HSE06 run on Rb₂MnF₅ (P4/mmm), neutral v_Rb, 32-atom cell finished: calculated widest gap near the Fermi level = 2.878 eV, calculated gap between filled and empty levels = 0.000 eV, net spin moment of the cell = 1 μB, largest spin moment on one atom = 3.722 μB
vdW-DF3-opt1 run on α-Zn₃BPO₇ finished: calculated widest gap near the Fermi level = 3.227 eV, calculated gap between filled and empty levels = 3.227 eV
r2SCAN run on BeZnTe₂ (Cm), In_Zn (site 2 of 2), 1 in 8 finished: calculated widest gap near the Fermi level = 1.427 eV, calculated gap between filled and empty levels = 0.029 eV
HSE06 run on K2BaCuN6O12 (Fmmm), neutral N vacancy (site 2 of 3), 44-atom cell (remark: doubtful: the cell isn't fully relaxed) finished: calculated widest gap near the Fermi level = 2.551 eV, calculated gap between filled and empty levels = 2.551 eV, net spin moment of the cell = 3 μB, largest spin moment on one atom = 0.663 μB
HSE06 run on W₂Se₃Te (P6̄m2) finished: calculated widest gap near the Fermi level = 1.293 eV, calculated gap between filled and empty levels = 1.293 eV
TASK run on Al4AsSb3 (I-42m), Zn substituting for Al (site 1 of 2), 1 in 16 finished: calculated widest gap near the Fermi level = 1.825 eV, calculated gap between filled and empty levels = 0.000 eV
r2SCAN+rVV10 run on orthorhombic CuGeO₃ (remark: not the ground state) finished: calculated widest gap near the Fermi level = 1.015 eV, calculated gap between filled and empty levels = 1.015 eV [expt.: band gap 3.5 eV (orthorhombic chain germanate, optical absorption)]
rev-vdW-DF2 run on MgCN2 (R-3m) finished: calculated widest gap near the Fermi level = 3.773 eV, calculated gap between filled and empty levels = 3.773 eV
WC run on FeTeO3F (P21/c), neutral Cu interstitial, 48-atom cell (remark: not the ground state) finished: calculated widest gap near the Fermi level = 0.392 eV, calculated gap between filled and empty levels = 0.000 eV
r2SCAN-L run on Sc4InAlN6 (Pm) finished: calculated widest gap near the Fermi level = 1.105 eV, calculated gap between filled and empty levels = 1.105 eV
r2SCAN+rVV10 run on cubic ZnTe, As_Zn, 1 in 27 (remark: doubtful: the moment doesn't fit the electron count, so bands are partly filled on this k-mesh) finished: calculated widest gap near the Fermi level = 1.199 eV, calculated gap between filled and empty levels = 0.000 eV [expt.: undoped ZnTe (F-43m): band gap 2.26 eV (298 K)]
HSE06 run on Pb3Sn2S2Se3 (R3m) finished: calculated widest gap near the Fermi level = 0.366 eV, calculated gap between filled and empty levels = 0.366 eV